First-principles data

Calculations on CdIn₂Se₂Te₂ [#5] (uniaxially strained by +1.5% along [100]) with HSE06 yield a computed bandgap energy of 1.33 eV.

Calculations on B2 NiAl [Pm-3m] (+3.6% uniaxial strain along [001], other dimensions held) with EAM (force field) (remark: without LO-TO splitting) yield a maximum zone-center phonon frequency (no LO-TO splitting) of 312 cm^-1.

With LDA, we obtain for YGaInN₃ [#156] a CBM effective mass of 0.15 m₀.

With LDA, we obtain for open-framework Si (Si24) ((001)-plane biaxial strain: -2.25%) (remark: without LO-TO splitting) a maximum zone-center phonon frequency (no LO-TO splitting) of 567 cm^-1. In experiments on unstrained Si (diamond cubic, Fd-3m), the highest zone-centre phonon is 520 cm⁻¹ (single crystal, micro-Raman).

Calculations on TaWMo [#42] ((001)-plane biaxial strain: -1.6%) with LDA yield a longest W bond length in the first coordination shell of 2.778 Å and an out-of-plane strain ε_⊥ for the (001) orientation of 1.562 %.

Calculations on V₂Mo₂O₁₁ [#166] with r²SCAN+D3(BJ)-ATM (remark: doubtful) yield a direction-averaged hole mass m_h (harmonic mean) of 2.068 m₀.

With PBEsol, we obtain for ScPt [#221] (in the unit cell of ScAg) (remark: doubtful) a density of states within about 0.2 eV of the Fermi energy of 0.583 states/eV per atom and a mean carrier speed at the Fermi energy of 7.668 10⁵ m/s.

With r²SCAN, we obtain for MnPt₅Ni₆ [#123] ((001)-plane biaxial strain: -2%) an out-of-plane strain ε_⊥ for the (001) orientation of 2.953 %.

With PBE, we obtain for PbSrRu₂O₆ [#225] (remark: doubtful: the run may have ended in a false, metastable or unconverged electronic or spin state) a magnetic moment per atom of 0.00 μB per atom.

Calculations on GeTiO₃ [#38] with PBE yield an average volume per atom of 12.6 Å³ per atom.

Calculations on Li₂GeS₃ [#9] ([001]–[010] shear strain: +2.25%) with PBE (remark: doubtful) yield a CBM effective mass of 0.63 m₀.

Calculations on Hf3Si3N8 [R3] with PBEsol yield a direction-averaged hole mass m_h (harmonic mean) of 1.526 m₀, a G_Hill of 76.36 GPa, a VRH Young's modulus of 197.8 GPa, an elastic modulus C11 of 253.6 GPa and an elastic modulus C12 of 116.3 GPa.

With LDA, we obtain for La₃ScGe₃ [#187] (external pressure of 1.5 GPa) (remark: doubtful) a density of states within about 0.2 eV of the Fermi energy of 0.440 states/eV per atom.

Calculations on MgZnO2 [P-3m1] (-2.4% uniaxial strain along [11-20]) with r²SCAN+D3(BJ)-ATM yield a CBM effective mass of 0.35 m₀.

With PBEsol, we obtain for Ta3TiC4 [C2/m] a density of states within about 0.2 eV of the Fermi energy of 0.308 states/eV per atom.

Calculations on BaSrHfTiO₆ [#25] (-4.5% biaxial strain parallel to (001), zero out-of-plane strain) with LDA (remark: without LO-TO splitting) yield a maximum zone-center phonon frequency (no LO-TO splitting) of 983 cm^-1.